Computed values

HSE06 predicts that CsCl-type HfRh has a ΔE_f of -0.98 eV/atom. In experiments on it, the formation enthalpy is -191.6 kJ/mol (experimental value quoted from Topor and Kleppa).
LAK predicts that Nb2CAs MAX phase (space group P63/mmc, no. 194) has a ΔE_f of -0.66 eV/atom.
optB86b-vdW gives Sr2SnS3F2 (space group Pnma, no. 62) a ΔE_f of -2.32 eV/atom.
BLYP predicts that corundum (Al2O3) has a ΔE_f of -3.17 eV/atom. Experimentally, Al2O3 (R-3c) has a formation enthalpy of -1670 kJ/mol (corundum, 293 K).